{"formula": "Ag2CrO4", "sg": "Pnma", "xc": "r²SCAN+rVV10", "enthalpy of formation [eV atom⁻¹]": -1.2, "experimental value": "formation enthalpy = -731.5 kJ/mol (298 K, Barin's thermochemical tables)"}